PBE+D3(BJ) predicts that the (11-20) surface of InGa2AsSb2 in P3m1 (8.6 Å film) has an EA of 3.9 eV.
GFN1-xTB (tight binding) gives a neutral native Pd interstitial (Pd(i)) in palladium in Fm-3m (27-atom cell, from the pure elements) an E_f of 3.6 eV.
r²SCAN+D3(BJ) predicts that a neutral Nb-on-Mo antisite (next to 3 S and 3 Se) in NbMo3S4Se4 in Pm (24-atom cell) has a mean radial shift ⟨Δr⟩ of the defect's first neighbours (negative if inward) of 0.035 angstrom and a maximum displacement of a host atom from its unrelaxed position of 0.077 angstrom.
DFT-LDA gives the (100) face of Mo2CSi in Pmn2_1 (4.5 Å film) a workfunction of 4.6 eV.
GGA-PBEsol gives a neutral Fe vacancy in FePd in R-3m (32-atom cell) a mean radial shift ⟨Δr⟩ of the defect's first neighbours (negative if inward) of -0.002 angstrom and a maximum displacement of a host atom from its unrelaxed position of 0.052 angstrom.
optB88-vdW gives a sheet of PdTa2Se5 in Cmcm (1 layer) (remark: doubtful: it includes the strain energy of another functional's geometry) an E_form of -0.6 eV per atom.
GGA-PBE gives the (11-20) face of wurtzite indium nitride (7.2 Å film) an E_vac − E_VBM of 5.4 eV.
GGA-PBE gives Mg2Sn2As3 in R3m a lattice parameter along the a axis of 4.055 angstrom, a cell length c of 35.37 angstrom, a calculated density of 5.051 g/cm³, an average nearest-neighbor distance of 2.746 angstrom and a minimum distance between any two atoms of 2.646 angstrom.
GGA-PBEsol gives the (100) surface of Rb2CdCl4 in I4/mmm (10.4 Å film) an E_vac − E_VBM of 6.2 eV.
DFT-LDA predicts that the (11-20) face of ordered Cd0.5Hg0.5S0.5Se0.5 in P3m1 (6.4 Å film) has an EA of 4.4 eV.
RPBE predicts that the (100) face of tin dioxide in P4_2/nmc (14.4 Å film) has an E_vac − E_VBM of 6.5 eV. Experiment gives SnO2 (rutile, P42/mnm) an ionisation energy of 8.5 eV.
GGA-PBE predicts that the (100) face of ordered Si0.5Ge0.5O2 in P2_1 (4.4 Å film) has an EA of 4.4 eV.